Simulation summary

## KLuO2 in No. 166
B3LYP results
remark: without LO-TO splitting
highest Γ-point phonon frequency: 494 cm^-1

## HfTiAsP in No. 186
DFT-PBEsol results
remark: without LO-TO splitting
highest Γ-point phonon frequency: 404 cm^-1

## Hg2SiTe4 in No. 121
DFT-r2SCAN results
remark: without LO-TO splitting
highest Γ-point phonon frequency: 354 cm^-1

## Na2Al2SSe3 in No. 5, with the lattice vectors of Ag2Al2SSe3
DFT-r2SCAN results
remark: without LO-TO splitting
highest Γ-point phonon frequency: 451 cm^-1

## lithium niobate-type ZnGeO3
DFT-r2SCAN results
remark: without LO-TO splitting
highest Γ-point phonon frequency: 751 cm^-1

## PdInSn in No. 216
rev-vdW-DF2 results
remark: without LO-TO splitting
highest Γ-point phonon frequency: 142 cm^-1

## AuNiS2 in No. 166
DFT-r2SCAN results
remark: without LO-TO splitting
highest Γ-point phonon frequency: 418 cm^-1

## PdAg5 in No. 65, under biaxial strain of +0.8% in the (100) plane
DFT-r2SCAN results
remark: without LO-TO splitting
highest Γ-point phonon frequency: 170 cm^-1

## BaSiN2 in No. 122
PET-OMat-S (machine-learned potential) results
remark: without LO-TO splitting
highest Γ-point phonon frequency: 934 cm^-1

## CsRbSe in No. 216
DFT-HSE06 results
remark: without LO-TO splitting
highest Γ-point phonon frequency: 90 cm^-1

## MgAl2O4 spinel in Fd-3m, +0.8% uniaxial strain along [110]
DFT-r2SCAN results
remark: without LO-TO splitting
highest Γ-point phonon frequency: 772 cm^-1
experiment: unstrained MgAl2O4 (cubic spinel, Fd-3m): highest zone-centre phonon 768 cm⁻¹ (single crystal, confocal Raman)

## Mg2Y3Hf in No. 123
MACE-MPA-0 (machine-learned potential) results
remark: without LO-TO splitting
highest Γ-point phonon frequency: 200 cm^-1

## Hf2S3Se in No. 6
r2SCAN+rVV10 results
remark: without LO-TO splitting
highest Γ-point phonon frequency: 325 cm^-1

## MnTiF6 in Fm-3m
DFT-r2SCAN results
remark: without LO-TO splitting
highest Γ-point phonon frequency: 640 cm^-1

## GeSiC3 in R-3m
r2SCAN+rVV10 results
remark: without LO-TO splitting
highest Γ-point phonon frequency: 1186 cm^-1

## BaSbO3 in C2/m
DFT-PBEsol results
remark: without LO-TO splitting
highest Γ-point phonon frequency: 568 cm^-1
experiment: BaSbO3 (breathing-distorted cubic perovskite, Fm-3m): highest zone-centre phonon 672 cm⁻¹ (powder, Raman scattering)